At the MACE-MPA-0 (machine-learned potential) level, BaTiGe (P4/nmm) shows an E_f of -0.5 eV atom⁻¹.
According to SevenNet-l3i5 (machine-learned potential), Ba2ZrPbO6 (P4/mmm) has a C44 of 67.65 GPa.
According to PBE+D3(BJ), ordered BiSbSe1.5Te1.5 (R3m) (+1% isotropic strain within the (0001) plane) has a (0001) out-of-plane strain of -1.097 %.
According to GGA-PBE, antifluorite Na2S (Fm-3m) (+1% isotropic strain within the (001) plane) (remark: without LO-TO splitting) has a maximum zone-center phonon frequency (no LO-TO splitting) of 194 1/cm.
According to Stillinger-Weber (force field), a sheet of WMoS4 (+0.75% biaxial strain in its plane) has a lowest ω_opt(Γ) (< 0 if imaginary) of 141.0 1/cm.
According to GGA-PBE, In2GaP2As (Imm2) (+1.5% isotropic strain within the (001) plane) has an E(ε) − E(0) of 3.031 meV/atom and a mean biaxial stress (tension positive) of 1.280 GPa.
At the r2SCAN+D3(BJ) level, ordered W0.5Mo0.5PI (Pmc21) ([001] axis strained uniaxially by +1%) shows a largest W–ligand distance in the first coordination shell of 3.033 angstrom and a mean transverse normal strain of -0.315 %.
According to PET-MAD-S 1.6 (machine-learned potential), Ag3SnP7 (P21/m) has a volume per atom of 20 Å^3/atom. In the lab, it shows a volume of 19.82 Å³/atom (diffraction).
According to GGA-PBEsol, NbAs2 (Pa-3) has a density of states within about 0.4 eV of the Fermi energy of 1.171 states/eV per atom and a ΔE (vs. C2/m phase) of 776.8 meV/atom.
At the GGA-PBEsol level, a two-dimensional crystal of ordered HfSe0.75S1.25 (-2.4% in-plane biaxial strain) shows an average in-plane stress (tensile positive) of -2.529 N/m.
According to r²SCAN, Pd2SnSi (Pmn21) has an E_f of -0.5 eV atom⁻¹.
According to PBE+SOC, InS (Fm-3m) (pressure: 1 GPa) has a density of states within about 0.2 eV of the Fermi energy of 0.509 states/eV per atom.
At the HSEsol level, CsSb2Se4 (P-1) (+1% isotropic strain within the (001) plane) shows a theoretical smallest direct gap of 1.780 eV.
At the r²SCAN level, LaFe2Ge2 (I4/mmm) shows a volume per atom of 17 Å^3/atom.
At the LDA level, MnGa (P4/mmm) (same cell size and shape as TiGa) shows a density of states within about 0.2 eV of the Fermi energy of 0.586 states/eV per atom, an average Fermi velocity of 4.442 10⁵ m/s, an electron spin polarization in an energy window around EF of -31.73 % and a largest single-site spin moment (m_max) of 2.599 Bohr magnetons.
According to GGA-PBE, ordered GaAs0.4Sb0.6 (R3m) ([0001] axis strained uniaxially by +1.5%) has a mean transverse normal strain of -0.263 %.